Simulation summary

Bi2 Ga1 Li8 O12 Tl1 (space group P2, no. 3) by r2SCAN meta-GGA → theoretical minimum direct energy gap 1.30 eV
Al1 O3 Sb1 (space group R$\bar{3}$, no. 148) by HSE06 hybrid DFT → theoretical minimum direct energy gap 4.70 eV
Br3 Li1 Pb3 Se4 Si1 (space group P6$_3$, no. 173) by HSE06 hybrid DFT → theoretical minimum direct energy gap 3.18 eV, density 5.81 g/cm^3, ΔE vs. competing phases 1 meV atom⁻¹
B3 Be2 Cu3 Te8 (space group P222$_1$, no. 17) by HSE06 hybrid DFT → theoretical minimum direct energy gap 1.87 eV
As1 Ga3 S3 (space group Cm, no. 8) by HSE06 hybrid DFT → theoretical minimum direct energy gap 2.81 eV, bandgap calculated with spin–orbit coupling (SOC) 2.70 eV
Rb$_3$GdSc$_2$O$_6$ (rubidium gadolinium scandium oxide) (space group I$\bar{4}$2d, no. 122) by HSE06 hybrid DFT → theoretical minimum direct energy gap 4.63 eV, bandgap calculated with spin–orbit coupling (SOC) 4.58 eV, density 4.07 g/cm^3, ΔE vs. competing phases 45 meV atom⁻¹
B2 CaO by r2SCAN0 → theoretical minimum direct energy gap 5.93 eV, density 3.86 g/cm^3, ΔE vs. competing phases 486 meV atom⁻¹; vs expt.: CaO (Fm-3m): smallest direct gap 7.08 eV (assigned to Γ though others put the least direct gap at X, at an unstated temperature); CaO (lime, Fm-3m): density 3.345 g/cm³ (299 K, X-ray cell volume)
CaPbSn$_2$O$_6$ (calcium lead tin oxide) (space group Pmc2$_1$, no. 26) by HSE06 hybrid DFT → theoretical minimum direct energy gap 3.70 eV, bandgap calculated with spin–orbit coupling (SOC) 3.12 eV, density 7.46 g/cm^3, ΔE vs. competing phases 59 meV atom⁻¹
Bi2Mg3O6(OH)4 (space group Cm) by HSE06 hybrid DFT → theoretical minimum direct energy gap 2.81 eV
orthorhombic LaYO$_3$ by HSE06 hybrid DFT → theoretical minimum direct energy gap 6.33 eV, bandgap calculated with spin–orbit coupling (SOC) 6.31 eV
Se4 Te2 W3 (space group P3m1, no. 156) by HSE06 hybrid DFT → theoretical minimum direct energy gap 1.05 eV
Al$_2$Te$_3$ (aluminum telluride) (space group Cc, no. 9) by HSE06 hybrid DFT → theoretical minimum direct energy gap 2.30 eV, density 4.45 g/cm^3, ΔE vs. competing phases 22 meV atom⁻¹; vs expt.: Al2Te3 (hexagonal, P63mc): band gap 2.3 eV; Al2Te3 (phase not stated): density 4.54 g/cm³
Al2 O7 Si2 (space group C2/c, no. 15) by HSE06 hybrid DFT → theoretical minimum direct energy gap 7.17 eV, density 3.18 g/cm^3, ΔE vs. competing phases 19 meV atom⁻¹; vs expt.: Al2 O7 Si2 (metakaolinite): density 2.6 g/cm³ (298 K)
Br2 Cl2 Hg2 Zn1 (space group C2, no. 5) by HSE06 hybrid DFT → theoretical minimum direct energy gap 3.74 eV, bandgap calculated with spin–orbit coupling (SOC) 3.50 eV
FeRh2S4 (space group Fd-3m) by HSE06 hybrid DFT → theoretical minimum direct energy gap 1.61 eV, bandgap calculated with spin–orbit coupling (SOC) 1.44 eV
In$_2$V$_2$O$_7$ (indium vanadium oxide) (space group Fd$\bar{3}$m, no. 227) by HSE06 hybrid DFT → theoretical minimum direct energy gap 2.64 eV